First-principles data

monoclinic Al₉O₁₂(AsO₄) (space group No. 4), neutral point defect V(O), O-rich conditions by DFT-r2SCAN -> formation energy E_f 3.08 eV
rhombohedral Y₂Cu₁₅ (space group No. 166) by DFT-r2SCAN -> mass per unit volume 8.14 g/cm^3, ΔE vs. competing phases 24 meV/atom, atomisation energy per atom 4.03 eV/atom, total DOS at the Fermi energy 0.40 per eV per atom
monoclinic Y₂CrO₆ (space group No. 11) by DFT-r2SCAN -> atomic volume 13.3 A^3/atom
triclinic Al₁₅Ti₈IrO₄₀ (space group No. 1), gap: HSE06, wavelength: 589, thickness: 500 by r2SCAN with independent particles and HSE06's gap, at long wavelengths -> index of refraction n(λ → ∞) at the independent-particle level 1.97, zero-frequency birefringence at the independent-particle level 0.125
Mg2CdZn2Se5 (space group Imm2) by HSEsol -> E_f -1.04 eV/atom
Fe4CoAs4 (space group I4/m) by DFT-r2SCAN -> E_f -0.05 eV/atom
trigonal BiAlGeO₆ (space group No. 149) by DFT-HSE06 -> calculated smallest direct band-gap energy Eg,dir 1.42 eV, calculated band-gap energy (incl. SOC) 1.44 eV
orthorhombic Ba₂CrS₄ (space group No. 62) by DFT-r2SCAN (remark: the magnetic order is undecided) -> largest local moment 1.76 Bohr magnetons, net magnetization 0.12 T, energetic preference for ferromagnetism over the lowest-lying alternative ordering 0.0 meV per magnetic atom
trigonal Mg₂Ag₇Ga₃ (space group No. 164) by DFT-r2SCAN -> atomic volume 17.0 A^3/atom
rhombohedral ZrSnO₃ (space group No. 148) by DFT-r2SCAN -> E_f -2.68 eV/atom
orthorhombic ZnO (zinc(II) oxide) (space group No. 65) by DFT-r2SCAN -> atomic volume 11.0 A^3/atom [measured: ZnO (P63mc): volume 11.80 Å³/atom (diffraction)]
B-tantala, point defect Heᵢ by DFT-r2SCAN -> Eb of one added He atom -1.01 eV, partial atomic volume of a single added He atom 8.1 Å^3, change in total cell magnetisation on addition of one helium atom 0.00 Bohr magnetons
orthorhombic GeSi₅ (space group No. 36) by HSE06+D3 -> E_f 0.02 eV/atom
LiPd3 (space group Pm-3m) by DFT-r2SCAN -> E_f -0.25 eV/atom
C51O (space group R3) by DFT-HSE06 -> magnetic moment 0.00 Bohr magnetons per atom
orthorhombic AgScSnSe₄ (space group No. 74), neutral point defect V(Ag), Ag-rich conditions by DFT-r2SCAN -> formation energy E_f 0.99 eV
SrMn4(PO4)6 (space group R-3) by r2SCAN+U -> mass per unit volume 3.54 g/cm^3, ΔE vs. competing phases 24 meV/atom
trigonal NaY₁₁C₆ (space group No. 156) by DFT-r2SCAN -> B0 52 GPa
trigonal Ta₄C₃Sb₂ (space group No. 164) by r2SCAN+rVV10 -> magnetic moment 0.00 Bohr magnetons per atom
DyPdSb (space group Pnma) by DFT-HSE06 (remark: 4f levels left out) -> calculated band gap 0.00 eV
LaIn7Ga16N24 (space group Pm) by DFT-HSE06 -> magnetic moment 0.00 Bohr magnetons per atom
cubic Y₆Cu₂₃ (space group No. 225) by DFT-r2SCAN -> atomic volume 15.1 A^3/atom
Zr4BN (space group P4122), (100) surface by DFT-r2SCAN -> specific surface energy 2.21 J m-2
monoclinic Ga₅IrSi₃O₁₅ (space group No. 11), carriers: both by HSE06 with spin-orbit coupling where it matters, averaged at 300 K, over all directions -> average hole effective mass (HSE06) 5.28 m_e
monoclinic Ta₃AuC₂As (space group No. 11) by DFT-PBEsol -> B0 204 GPa
orthorhombic CuAlS₂ (copper aluminum sulfide) (space group No. 33), (210)-oriented surface by r2SCAN+rVV10 (remark: may be polar) -> specific surface energy 0.82 J m-2
(101) monoclinic NaSr₅Zn₆O₁₂ surface (space group No. 4) by DFT-r2SCAN -> work function 4.11 eV
monoclinic CaMg₂AsP (space group No. 13) by DFT-r2SCAN -> atomic volume 22.3 A^3/atom
orthorhombic SnSO₄ (stannous sulfate) (space group No. 62) by G₀W₀@r2SCAN -> smallest direct quasiparticle gap from G0W0 on top of r2SCAN 6.89 eV, r2SCAN-based G0W0 direct–fundamental gap difference 0.02 eV
Mg2SiO4 (space group Fd-3m) by an optimally tuned hybrid -> calculated band gap 8.80 eV [measured: Mg2SiO4 (forsterite, Pnma): band gap 8.8 eV (298 K, approximate value)]
rhombohedral PaNF (space group No. 166) by DFT-r2SCAN -> calculated band gap 0.47 eV
(110) tetragonal silver thiogallate surface by r2SCAN+rVV10 -> ionization potential (semilocal DFT) 6.06 eV, electron affinity χ from a semilocal functional 4.42 eV